Computed values

Zr4N2AsSb in P-6m2 by r²SCAN => ρph(300 K) in the ab plane 47.40 μΩ-cm, phonon-limited electrical resistivity ρc at 300 K 51.62 μΩ-cm, dimensionless electron–phonon coupling λel-ph 0.673, mean free path of electrons at 300 K 5.773 nm
VTiGe in P-62m by r²SCAN+rVV10 (remark: doubtful: it includes the strain energy of another functional's geometry) => enthalpy of formation -0.4 eV per atom
α-CO, external pressure of 1 GPa by LDA => cell volume per atom 15 Å³ per atom
intermetallic Ta5Cr in P4/mmm by GGA-PBEsol => electronic density of states near the Fermi level (within about 0.2 eV) 1.214 states/eV per atom, Voigt–Reuss–Hill shear modulus 50.09 GPa, aggregate Young's modulus Y (VRH) 139.3 GPa, C11 313.5 GPa, C12 162.3 GPa, C13 168.6 GPa
barium arsenide Ba2As in Fm-3m by r²SCAN-L => cell volume per atom 40 Å³ per atom; vs observed: Ba2As (I4/mmm): volume 38.07 Å³/atom (diffraction)
intermetallic Mg3Zr2Ru in P4/mmm by HSE => electronic density of states near the Fermi level (within about 0.2 eV) 0.798 states/eV per atom
CsZn4P2As in P4/mmm by PBEsol+SOC (remark: doubtful: the gap is so narrow that the bands may be crossed or inverted) => theoretical direct band gap 0.048 eV
ordered Mg0.75Zn0.25Se in R-3m by GGA-PBEsol => C13 39.06 GPa, C33 127.2 GPa, C44 40.31 GPa, VRH Poisson's ratio 0.252, longitudinal wave speed cL in a polycrystal 5.072 km s⁻¹, vt (polycrystal) 2.920 km s⁻¹
TaPt2Ag in P4/mmm, on the lattice of HfPt2Ag by r²SCAN => ρλ figure of merit for basal-plane transport 11.60 10⁻¹⁶ Ω m², ρλ figure of merit for c-axis transport 12.15 10⁻¹⁶ Ω m²
PrIrPt in Imma by HSE => electronic density of states near the Fermi level (within about 0.2 eV) 0.526 states/eV per atom, spin polarisation of the electronic states near the Fermi level 2.00 %, highest spin moment of any atom 2.044 μ_B
InSbS3 in Cmc21, +1.2% [010] uniaxial strain by PBE0 => theoretical electronic band gap 1.8 eV
Sn2Ge3Se6 in C2 by GGA-PBEsol => enthalpy of formation -0.3 eV per atom
strontium magnesium tin nitride SrMg3SnN4 in Cm, +2.25% biaxial (001) strain at constant perpendicular cell length by SevenNet-0 (machine-learned potential) => minimum optical phonon frequency ω_min at the Γ point (imaginary modes negative) 49.48 cm^-1
intermetallic PdAuNiIn in Pmmm by TPSS => electronic density of states near the Fermi level (within about 0.2 eV) 0.269 states/eV per atom, average vF 4.290 10⁵ m/s
intermetallic Zr2TiNb6 in Fmmm by AM05 (remark: doubtful: it includes the strain energy of another functional's geometry) => excess enthalpy over a mechanical mixture of I4/mmm TiNb2 and I4/mmm ZrNb2 12.56 meV atom⁻¹
Sn3As2Se6 in P-3 by GGA-PBEsol (remark: doubtful) => electronic density of states near the Fermi level (within about 0.4 eV) 0.178 states/eV per atom